At the PET-OMat-S (machine-learned potential) level, HfVSe4 (P4/mmm) shows a formation enthalpy of -0.6 eV per atom.
At the PBE level, LiICl$_2$ (R$\bar{3}$m) (remark: without LO-TO splitting) shows a top zone-centre optical mode of 433 cm^-1.
At the PBEsol level, IrCo (R$\bar{3}$m) (-2.4% (0001) biaxial strain) shows a net spin moment of 0.0 μB per atom.
According to CHGNet 0.3.0 (machine-learned potential), CuSeO$_4$ (copper(II) selenate) (Cmcm) (remark: without LO-TO splitting) has a top zone-centre optical mode of 696 cm^-1.
According to SCAN, NbWSe$_4$ (P$\bar{6}$m2) has a mean density of states in a window of roughly ±0.2 eV centred on E$_F$ of 0.439 states/eV per atom.
According to PBE, TaN (tantalum mononitride) (P6$_3$/mmc) has an atomic volume of 11 Å^3/atom. As measured, it has a volume of 9.89 Å³/atom (diffraction).
According to PBE+D3(BJ), ordered Ga$_{0.5}$Al$_{0.5}$N (Pmn2$_1$) has a formation enthalpy of -1.0 eV per atom.
At the PBE level, ordered AgCl$_{0.5}$Br$_{0.5}$ (R$\bar{3}$m) (+3% (0001) biaxial strain, out-of-plane dimension fixed) shows a ΔE vs. the undeformed cell of 9.988 meV per atom and a half-trace of the in-plane stress tensor (compression negative) of 2.224 GPa.
According to PBEsol, IrCoNiAl$_3$ (P4mm) (remark: doubtful) has a c-axis Drude plasma frequency of 4.199 eV.
According to r2SCAN, KLaTi$_2$O$_6$ (P4/mmm) has an effective mass of electrons of 0.64 m0.
According to PBEsol+D3(BJ), LiAg$_2$Al (Pm$\bar{3}$m) (remark: doubtful: it includes the strain energy of another functional's geometry) has an energy relative to the ordered Fm$\bar{3}$m structure of 63.60 meV per atom.
According to rigid-ion Morse (force field), BaSrTi2O6 (Cm) (-0.8% biaxial strain in the (010) plane) (remark: doubtful) has an atomic volume of 12 Å^3/atom.